First-principles data

## trigonal SnSi5C6 (P3m1), P = 4.5 GPa
PET-OMat-S (machine-learned potential) results
V/N: 11.1 Å³/atom

## bct Sn (I4/mmm), +1.2% biaxial strain in the (110) plane
LAK results
V/N: 30.0 Å³/atom
experimental value: unstrained Sn (I4/mmm): volume 29.51 Å³/atom (diffraction)

## β-MoSi2 (P6222), +1% biaxial strain in the (0001) plane
DFT-PBE results
V/N: 13.8 Å³/atom
experimental value: unstrained MoSi2 (I4/mmm): volume 13.42 Å³/atom (diffraction)

## monoclinic Zn3P2O8 (C2/c), uniaxially strained by -2.4% along [001]
MACE-MPA-0 (machine-learned potential) results
V/N: 13.6 Å³/atom
experimental value: unstrained Zn3P2O8 (C2/c): volume 12.80 Å³/atom (diffraction)

## Ti2Ge2TeO (P4mm)
DFT-r2SCAN results
V/N: 16.6 Å³/atom

## Bi4AsO4I (C2/m), +0.75% uniaxial strain along [100]
SevenNet-l3i5 (machine-learned potential) results
V/N: 21.1 Å³/atom

## O3-NaScO2 (R-3m), +1.2% uniaxial strain along [0001]
PET-MAD-S 1.6+D3(BJ) (machine-learned potential) results
V/N: 11.5 Å³/atom
experimental value: unstrained NaScO2 (R-3m): volume 11.77 Å³/atom (diffraction)

## hexagonal Al5C3N (P63/mmc), uniaxially strained by +2% along [0001]
DFT-PBEsol results
V/N: 11.3 Å³/atom
experimental value: unstrained Al5C3N (P63mc): volume 11.22 Å³/atom (diffraction)

## orthorhombic BiSbN2Cl2 (Cmmm), P = 3 GPa
PET-OMat-S (machine-learned potential) results
V/N: 19.5 Å³/atom

## TlGa3AlP5 (R3m)
PET-MAD-S 1.6+D3(BJ) (machine-learned potential) results
V/N: 21.3 Å³/atom

## SnGeO4 (Cmmm)
DFT-PBEsol results
V/N: 10.8 Å³/atom

## trigonal AlGa3As3Sb (P3m1), (10-10) plane strained biaxially by -2.4%
DFT-PBEsol results
V/N: 23.5 Å³/atom

## monoclinic AlIn3Sb4 (Cm), (010) plane strained biaxially by +1%
PET-OMat-S+D3(BJ) (machine-learned potential) results
V/N: 33.9 Å³/atom

## LaCrGe3 (P63/mmc), -2% biaxial strain in the (0001) plane
DFT-PBEsol results
V/N: 17.8 Å³/atom
experimental value: unstrained LaCrGe3 (P63/mmc): volume 19.20 Å³/atom (295 K, diffraction)

## monoclinic GeSi2N4 (Pm)
DFT-PBEsol results
V/N: 11.2 Å³/atom

## CuPt-ordered GaInSb2
DFT (LDA) results
V/N: 30.8 Å³/atom

## monoclinic Al5BN3P3 (Cm)
PET-OMat-S (machine-learned potential) results
V/N: 14.1 Å³/atom

## rutile SnO2, (001) plane strained biaxially by -1%
MACE-MPA-0 (machine-learned potential) results
V/N: 12.4 Å³/atom
experimental value: unstrained SnO2 (P42/mnm): volume 11.91 Å³/atom (diffraction)

## hexagonal Ge3Sn3N8 (P-6)
DFT-PBE results
V/N: 14.7 Å³/atom

## Pb3SnTe4 (Cmmm)
DFT-PBE results
V/N: 34.8 Å³/atom

## rock salt CsCl (Fm-3m), P = 2 GPa
LAK results
V/N: 38.6 Å³/atom
experimental value: CsCl (Fm-3m) at ambient pressure: volume 43.24 Å³/atom (diffraction)

## Cu2O (Pn-3m)
PET-MAD-S 1.6 (machine-learned potential) results
V/N: 12.7 Å³/atom
experimental value: volume 12.97 Å³/atom (diffraction)

## cubic NaTe2O6 (Fd-3m)
SevenNet-0 (machine-learned potential) results
V/N: 15.8 Å³/atom

## tetragonal Ni2PdPt (I4/mmm)
EAM (force field) results
V/N: 12.8 Å³/atom

## MnSe (R-3m)
DFT-PBEsol results
V/N: 18.6 Å³/atom
experimental value: MnSe (P63mc): volume 24.70 Å³/atom (diffraction)

## monoclinic Y2Tl2S3O (Pm), (001) plane strained biaxially by -1%
PET-MAD-S 1.6 (machine-learned potential) results
V/N: 24.4 Å³/atom

## GaAl2P2As (Imm2)
DFT-PBE results
V/N: 21.9 Å³/atom

## W
optB86b-vdW results
V/N: 15.8 Å³/atom
experimental value: volume 15.85 Å³/atom (diffraction)

## Mg2Al5 (I4/mmm)
PET-OMAD-S (machine-learned potential) results
V/N: 17.6 Å³/atom

## ZrTiO4 (I-4m2), +3% biaxial strain in the (001) plane
DFT-PBE results
V/N: 13.4 Å³/atom

## orthorhombic NbTa3O10 (Amm2)
PET-MAD-S 1.6 (machine-learned potential) results
V/N: 17.2 Å³/atom

## MgSnO3 (Pnma)
PET-OMat-S (machine-learned potential) results
V/N: 11.4 Å³/atom